{"formula": "Fe2Co3", "sg": "P3m1, no. 156", "case": "-2% uniaxial strain parallel to [0001]", "xc": "EAM (force field)", "atomic volume [Å³/atom]": 11.2}
{"formula": "VNi", "sg": "I4_1/amd, no. 141", "xc": "MS-B86bl", "density of electronic states g(E) within roughly 0.2 eV on either side of the Fermi level [states/eV per atom]": 0.982, "Fermi-surface average of v_F [10⁵ m/s]": 2.500, "electron spin polarization in an energy window around E_F [%]": 35.87, "largest atomic spin magnetic moment [μB]": 1.107}
{"formula": "CdSnBi2", "sg": "Fm-3m, no. 225", "xc": "PBEsol", "density of electronic states g(E) within roughly 0.2 eV on either side of the Fermi level [states/eV per atom]": 0.576, "Fermi-surface average of v_F [10⁵ m/s]": 8.662}
{"formula": "hexagonal NbB2", "xc": "r2SCAN", "compression modulus [GPa]": 296}
{"formula": "KU2Se6", "sg": "Immm, no. 71", "xc": "PBEsol+SOC", "density of electronic states g(E) within roughly 0.2 eV on either side of the Fermi level [states/eV per atom]": 1.275, "largest atomic spin magnetic moment [μB]": 1.391, "maximum magnitude of the site-projected orbital moment [μB]": 1.849}
{"formula": "P2S3", "sg": "Pnma, no. 62", "xc": "LDA", "directional harmonic mean hole mass ⟨1/m_h*⟩⁻¹ [m_e]": 0.613}
{"formula": "C8O4S2", "sg": "Pnnm, no. 58", "case": "using the C8O4Se2 cell parameters", "xc": "rVV10", "remark": "doubtful", "average electron effective mass [m_e]": 2.68}
{"formula": "TaPd3Si5", "sg": "Imm2", "xc": "LDA", "remark": "doubtful: it includes the strain energy of another functional's geometry", "E_f [eV per atom]": -0.22}
{"formula": "cubic CsPbBr3", "experimental value": "CsPbBr3 (Pnma): hole mass = 0.26 m_e (angle-resolved photoelectron spectroscopy), Young's modulus = 15.8 GPa", "xc": "PBEsol", "directional harmonic mean hole mass ⟨1/m_h*⟩⁻¹ [m_e]": 0.135, "modulus of rigidity (Hill average) [GPa]": 8.76, "VRH Young's modulus [GPa]": 23.15, "elastic stiffness constant C11 [GPa]": 51.82, "elastic stiffness constant C12 [GPa]": 6.52}
{"formula": "SiSeS", "sg": "P4/mbm, no. 127", "xc": "LAK", "density of electronic states g(E) within roughly 0.4 eV on either side of the Fermi level [states/eV per atom]": 0.153}
{"formula": "HgIn2S4", "sg": "I-4", "xc": "r2SCAN", "E_f [eV per atom]": -0.60}
{"formula": "Li2PbSn", "sg": "F-43m, no. 216", "xc": "LDA", "calculated band gap [eV]": 0.00}